Calculated properties

RuBiO3 in R3c, No. 161
functional: MACE-MPA-0 (machine-learned potential)
bulk modulus B: 123 GPa

lithium magnesium nitride in Pnma, No. 62
functional: HSE06@PBE
computed E_gap: 3.52 eV
experiment: LiMgN (alloy, Fm-3m): band gap = 3.2 eV (photoacoustic spectroscopy)

NbTaLi2O6 in C2, No. 5, ε_[010] = -1%, uniaxial
functional: MACE-MPA-0+D3(BJ) (machine-learned potential)
energy difference ΔE with respect to the unstrained lattice: 0.589 meV/atom
uniaxial normal stress (compression negative): -1.604 GPa

titanium(IV) oxide in Fd-3m, No. 227, biaxially strained by +1.5% in the (001) plane
functional: PBE+U
energy difference ΔE with respect to the unstrained lattice: 1.960 meV/atom
⟨σ_∥⟩ (tension positive): 0.831 GPa

silicon(IV) sulfide in P21/c, No. 14
functional: PBE+D3
computed E_g (direct): 3.103 eV

Mo3VTe2S6 in Pm, No. 6
functional: DFT-LDA
DOS within ~0.4 eV of E_F: 0.379 states/eV per atom

ordered Ge0.625Si0.375 in P3m1, No. 156
functional: PBE0
computed E_gap: 1.66 eV

Ga4PAs2Sb in R3m, No. 160, +3% biaxial strain in (0001), no Poisson relaxation
functional: PET-OMAD-S (machine-learned potential)
energy difference ΔE with respect to the unstrained lattice: 18.17 meV/atom
⟨σ_∥⟩ (tension positive): 3.861 GPa

HgPb3S2Se2 in Cm, No. 8
functional: r2SCAN meta-GGA
enthalpy of formation: -0.44 eV atom⁻¹

diarsenic triselenide in P21/c, No. 14
functional: PBE+D3
computed E_gap: 1.24 eV
experiment: band gap = 1.8 eV

BaSrF4 in R-3m
functional: DFT (PBEsol)
m_e*: 0.49 m₀

VWHf2O8 in Cmmm, No. 65, biaxially strained by -1% in the (100) plane
functional: CHGNet 0.3.0 (machine-learned potential)
atomic volume: 12.0 Å3/atom